Computed values

MACE-MPA-0 (machine-learned potential) run on HfTiO4 [P21/m] finished: cell volume per atom = 11.1 Å³/atom
DFT-PBE run on La3Fe2Ga7 [Cmmm] finished: cell volume per atom = 21.2 Å³/atom
MACE-MPA-0 (machine-learned potential) run on CoTe [P63/mmc], +1.5% biaxial strain in the (0001) plane finished: cell volume per atom = 18.1 Å³/atom
PET-OMat-S (machine-learned potential) run on rock-salt GeC [Fm-3m, #225], (001) plane strained biaxially by -1.5% finished: cell volume per atom = 10.3 Å³/atom
DFT-PBE run on La2ScAlO6 [P4/mmm], at 6 GPa finished: cell volume per atom = 11.9 Å³/atom
EAM (force field) run on tetragonal Ta4Ag [I4/mmm, #139] finished: cell volume per atom = 18.2 Å³/atom
DFT-PBEsol run on willemite-II Si3N4, (111) plane strained biaxially by -1.2% finished: cell volume per atom = 9.4 Å³/atom; vs measured: unstrained Si3N4 (P63/m): volume 10.39 Å³/atom (200 K, diffraction)
CHGNet 0.3.0 (machine-learned potential) run on ZrSnSi2O8 [Immm], -4.5% biaxial strain in the (001) plane finished: cell volume per atom = 9.6 Å³/atom